How well do first-principles methods describe CeNi2Ge2 (I4/mmm)?

Lattice constant a: calculated: DFT (PBEsol) 4.082 Å | measured: 4.15 Å (ThCr2Si2 type); 4.154 Å (X-ray diffraction)
Band gap: calculated: DFT (r2SCAN) 0.00 eV; hybrid DFT (HSE06) 0.00 eV; AM05 0.00 eV; LDA (VWN) 0.00 eV; v2-sregTM 0.00 eV; DFT (PBE) 0.00 eV; DFT (PBEsol) 0.00 eV; PBEsol+SOC 0.00 eV; optB86b-vdW 0.00 eV | measured: 0 eV (a metal, no gap)
Lattice constant c: calculated: DFT (PBEsol) 9.649 Å | measured: 9.84 Å (CeGa2Al2 (BaAl4) type, X-ray diffraction); 9.854 Å (polycrystal, 295 K, X-ray powder diffraction); 9.851 Å (X-ray diffraction)